{"compound": "Sr4Bi3", "space_group": "I-43d", "method": "DFT-PBEsol", "average volume per atom [Å^3/atom]": 36, "expt.": "volume 36.81 Å³/atom (diffraction)"}
{"compound": "Hg2TeS", "space_group": "Pna2_1", "method": "r2SCAN+rVV10", "D_calc [g/cc]": 7.80, "signed distance to the hull of all other phases (positive above) [meV/atom]": 36, "cohesive energy per atom [eV atom⁻¹]": 1.93}